| Crystal | Space group | System | experiment | Functional | Remark | Result |
|---|---|---|---|---|---|---|
| Cu₂MgSiS₄ | Pmn2₁ | - | a = 7.563, b = 6.448, c = 6.179 Å (293 K, diffraction, on the paper's own axes), density 3.392 g/cm³ (orthorhombic, from X-ray cell) | PBE | - | unit-cell parameter a 7.599 Å; b 6.459 Å; c-axis length 6.214 Å; theoretical density 3.351 g/cm³; ⟨dNN⟩ 2.233 Å |
| TiSiC₂ | P3m1 | +1.2% biaxial strain parallel to (0001) | - | PET-OMAD-S+D3(BJ) (machine-learned potential) | - | strain energy 3.653 meV atom⁻¹; mean in-plane normal stress in the tension-positive convention 4.187 GPa |
| BaRu2As2 | I4/mmm | at 20 GPa | - | RPBE | - | average DOS within approximately ±0.2 eV of the Fermi level 0.377 states/eV per atom |
| CaCuNiF6 | P-31c | - | - | r2SCAN | - | net spin moment 0.3 μ_B/atom |
| Sn₂PbBaO₆ | P4/mmm | - | - | PBE0@PBE | - | calculated direct band gap 3.784 eV |
| Mo₂W₂SSe₇ | Pm | - | - | PBE+D3(BJ) | - | mh* (harmonic average over directions) 0.872 m_0 |
| Na₂PO₈Cl | P3 | - | - | WC | doubtful: it relaxed to a cell whose proportions differ from the given one's by over 8% | ΔHf -0.9 eV per atom |
| AgP₂BiTe₆ | - | isolated sheet | - | HSE06+D3(BJ) | doubtful | ionization potential 5.8 eV |
| WVSe₂Te₂ | P-6m2 | - | - | rev-vdW-DF2 | - | net spin moment 0.1 μ_B/atom |
| Si₄C₃Ge | P-4m2 | - | - | r2SCAN | - | V/N 12 Å³/atom |
| Al2PAs | R3m | - | - | WC | - | mh* (harmonic average over directions) 0.270 m_0 |
| CuPt-ordered In2PAs | R3m | -1% uniaxial strain along [0001] | - | GFN1-xTB (tight binding) | - | strain energy 0.599 meV atom⁻¹; σ_uniaxial (tensile > 0) -0.681 GPa |
| AlGaN₂ | P3m1 | P3m1 ordered phase, 50% dissimilar pairs | - | PBEsol | - | unit-cell parameter a 3.146 Å; c-axis length 15.29 Å; theoretical density 4.741 g/cm³; ⟨dNN⟩ 1.909 Å |
| ilmenite-type SnMgO₃ | R-3 | pressurized to 2.5 GPa | - | r2SCAN | - | calculated direct band gap 3.786 eV |
| CoFe | Amm2 | +1.2% biaxial strain in the (100) plane | unstrained CoFe (Pm-3m): ordered moment 2.8 μB (for Fe, ordered alloy, approximate, neutron diffraction and magnetization) | PBEsol | - | average DOS within approximately ±0.2 eV of the Fermi level 0.937 states/eV per atom; spin polarization P close to the Fermi level -61.98 %; largest single-site spin moment (m_max) 2.630 μ_B; mean in-plane normal stress in the tension-positive convention 4.746 GPa |
| Hf2ZrMoSi4 | Pmmm | - | - | revPBE | - | average DOS within approximately ±0.2 eV of the Fermi level 0.570 states/eV per atom |
| WTaC₂ | R-3m | - | - | PBE | - | V/N 11 Å³/atom |
| In₃Sc₅N₈ | Pmm2 | - | - | PBE | - | ΔHf -1.0 eV per atom |
| Si₃Ge₅ | Pmm2 | +1.5% equibiaxial strain in (100), other strain components zero | - | GFN1-xTB (tight binding) | - | strain energy 5.496 meV atom⁻¹; mean in-plane normal stress in the tension-positive convention 2.403 GPa |
| FeCoB2 | I-4m2 | +1% uniaxial strain along [100] | - | MACE-MPA-0 (machine-learned potential) | - | strain energy 0.503 meV atom⁻¹; σ_uniaxial (tensile > 0) 2.067 GPa |
| CsCl-type AlFe | - | - | ordered moment 0 μB (for Fe) | PBE | - | average DOS within approximately ±0.2 eV of the Fermi level 1.117 states/eV per atom; spin polarization P close to the Fermi level -76.09 %; largest single-site spin moment (m_max) 0.740 μ_B |
| HgZnSSe | Pmm2 | - | - | PBEsol | - | modulus of rigidity (Hill average) 21.15 GPa; isotropic Young's modulus in the Voigt–Reuss–Hill (VRH) scheme 57.06 GPa; Poisson's ratio (Hill) 0.349; longitudinal acoustic velocity (polycrystalline average) 3.712 km/s; shear sound speed (polycrystalline) 1.789 km/s; elastic Debye temperature θD 208.5 K |
| GaIn₂As₃ | I-4m2 | - | - | PBEsol | - | modulus of rigidity (Hill average) 30.25 GPa; isotropic Young's modulus in the Voigt–Reuss–Hill (VRH) scheme 77.56 GPa; stiffness matrix element C11 104.7 GPa; stiffness matrix element C12 26.28 GPa; stiffness matrix element C13 45.85 GPa; stiffness matrix element C33 87.97 GPa |
| SnBaS₂ | P2₁/c | uniaxial strain ε = -1% along [010] | - | PBEsol | - | mh* (harmonic average over directions) 0.408 m_0; strain energy 0.374 meV atom⁻¹; σ_uniaxial (tensile > 0) -0.434 GPa |
| Al₂NP | P-6m2 | - | - | HSE06 | - | calculated direct band gap 1.518 eV |
| SnWO5 | Pm | +1% biaxial strain in the (001) plane | - | PBE | doubtful: the gap is so narrow that the bands may be inverted | mh* (harmonic average over directions) 2.219 m_0 |
| Ni₄LuP₂ | P4₂/mnm | +1.5% biaxial strain parallel to (100) | - | PBEsol | - | average DOS within approximately ±0.4 eV of the Fermi level 0.685 states/eV per atom; strain energy 4.749 meV atom⁻¹; mean in-plane normal stress in the tension-positive convention 4.132 GPa |
| fcc Ir | Fm-3m | - | C44 256 GPa (fcc, 298 K), Poisson's ratio 0.26, longitudinal speed of sound 5.38 km/s (298 K), transverse speed of sound 3050 m/s (fcc), Debye temperature 420 K (calorimetric, limit T to 0 K) | PBE | - | stiffness matrix element C44 258.4 GPa; Poisson's ratio (Hill) 0.238; longitudinal acoustic velocity (polycrystalline average) 5.413 km/s; shear sound speed (polycrystalline) 3.173 km/s; elastic Debye temperature θD 430.1 K |
| Mg3FeF8 | Cmmm | +5.4% shear strain between [010] and [100] | - | HSE06 | - | net spin moment 0.3 μ_B/atom |
| MgBeSe4 | P21/c | - | - | PBE | - | mh* (harmonic average over directions) 0.373 m_0 |
| Li3As | Pm-3m | - | Li3As (Na3As type, P63/mmc): density 2.42 g/cm³ | PBEsol | - | theoretical density 2.612 g/cm³; ⟨dNN⟩ 2.781 Å; unit-cell parameter a 3.933 Å; average Li-site bond length (12 nearest neighbors) 2.781 Å |
| MgZn3Se4 | R-3m | - | - | PBE | - | ΔHf -0.6 eV per atom |